DFT results

Ba3NiO4F in I4/mcm, #140 by PBE+U -> lattice parameter along the a axis 7.261 Å, c 11.77 Å
Nb5O12 in C2, #5, biaxial ε∥ = -0.8%, (100) plane by PBE -> lattice parameter along the a axis 11.57 Å, b lattice parameter 7.899 Å, c 6.566 Å, ρ_calc 3.814 g/cm3, mean nearest-neighbour distance 1.866 Å, shortest bond length from Nb to its first coordination sphere 1.847 Å
Ti3Ta2Al11 in P4mm, #99 by PBEsol -> lattice parameter along the a axis 3.886 Å, c 16.55 Å, ρ_calc 5.328 g/cm3, mean nearest-neighbour distance 2.749 Å
B20 manganese monosilicide by LDA -> lattice parameter along the a axis 4.435 Å, ρ_calc 6.323 g/cm3, mean nearest-neighbour distance 2.244 Å, shortest bond length from Mn to its first coordination sphere 2.244 Å, longest center-to-vertex distance in the Mn coordination polyhedron 2.720 Å [measured: a = 4.557 Å (cubic), density = 5.9 g/cm³ (288 K)]
ordered AlAs0.5Sb0.5 in P-4m2, #115, P-4m2 configuration by PBEsol -> lattice parameter along the a axis 4.188 Å, c 5.931 Å, ρ_calc 4.002 g/cm3, mean nearest-neighbour distance 2.534 Å
TiRuO3 in R3c, #161 by PBE -> lattice parameter along the a axis 4.876 Å, c 15.16 Å, ρ_calc 6.285 g/cm3, mean nearest-neighbour distance 1.981 Å
L12 TaIr3 in Pm-3m, #221 by PBE -> lattice parameter along the a axis 3.922 Å, ρ_calc 20.86 g/cm3, mean nearest-neighbour distance 2.773 Å [measured: a = 3.886 Å (diffraction), density = 20.6 g/cm³ (approximate)]
vacancy-ordered double perovskite cesium hexaiodoplatinate, biaxial ε∥ = +2.4%, (111) plane by r2SCAN -> lattice parameter along the a axis 11.71 Å, ρ_calc 5.067 g/cm3, mean nearest-neighbour distance 3.009 Å, shortest bond length from Cs to its first coordination sphere 4.079 Å, longest center-to-vertex distance in the Cs coordination polyhedron 4.193 Å, lattice strain perpendicular to the (111) planes -1.258 % [measured: unstrained Cs2PtI6 (Fm-3m): a = 11.158 Å (diffraction)]
In5AlSb6 in Cm, #8, uniaxial [010] strain of +0.75% by PBE -> lattice parameter along the a axis 24.05 Å, b lattice parameter 4.686 Å, c 8.003 Å, ρ_calc 5.187 g/cm3, mean nearest-neighbour distance 2.815 Å, shortest bond length from Sb to its first coordination sphere 2.718 Å
Mg2GeO2Se2 in Cm, #8 by PBEsol -> lattice parameter along the a axis 10.84 Å, b lattice parameter 9.210 Å, c 5.604 Å, ρ_calc 3.696 g/cm3, mean nearest-neighbour distance 2.001 Å, ∠(a, c) of the conventional cell 91.80 degrees
TiTaW2Mo4 in P4/mmm, +2.25% biaxial strain in the (001) plane by PBEsol -> lattice parameter along the a axis 4.556 Å, c 6.196 Å, ρ_calc 12.66 g/cm3, mean nearest-neighbour distance 2.752 Å, shortest bond length from Mo to its first coordination sphere 2.750 Å, longest center-to-vertex distance in the Mo coordination polyhedron 2.759 Å
GaAl3As4 in Amm2, +1.5% uniaxial strain along [100] by PBEsol -> lattice parameter along the a axis 4.074 Å, b lattice parameter 8.020 Å, c 11.25 Å, ρ_calc 4.070 g/cm3, mean nearest-neighbour distance 2.456 Å, shortest bond length from Ga to its first coordination sphere 2.458 Å
4H-zinc(II) sulfide by PBE -> lattice parameter along the a axis 3.850 Å, c 12.60 Å, ρ_calc 4.002 g/cm3, mean nearest-neighbour distance 2.358 Å [measured: a = 3.82, c = 12.48 Å (4H); ZnS (α (hexagonal), P63mc): density = 4.09 g/cm³ (theoretical density)]
MgSn5O6 in P4mm, #99, biaxial ε∥ = -1.5%, (001) plane by rev-vdW-DF2 -> lattice parameter along the a axis 3.807 Å, c 14.62 Å, ρ_calc 5.594 g/cm3, mean nearest-neighbour distance 2.162 Å, shortest bond length from O to its first coordination sphere 1.965 Å, longest center-to-vertex distance in the O coordination polyhedron 2.256 Å
MoReSe4 in P-6m2, #187 by rev-vdW-DF2 -> lattice parameter along the a axis 3.306 Å, c 12.85 Å, ρ_calc 8.166 g/cm3, mean nearest-neighbour distance 2.537 Å
Mo in Im-3m, at 5 GPa by PBEsol -> lattice parameter along the a axis 3.113 Å, ρ_calc 10.57 g/cm3, mean nearest-neighbour distance 2.696 Å, shortest bond length from Mo to its first coordination sphere 2.696 Å, longest center-to-vertex distance in the Mo coordination polyhedron 2.696 Å, (V − V0)/V0 -1.702 % [measured: Mo (Im-3m) at ambient pressure: density = 10.22 g/cm³ (at STP); Mo (bcc, Im-3m) at ambient pressure: a = 3.147 Å (298 K)]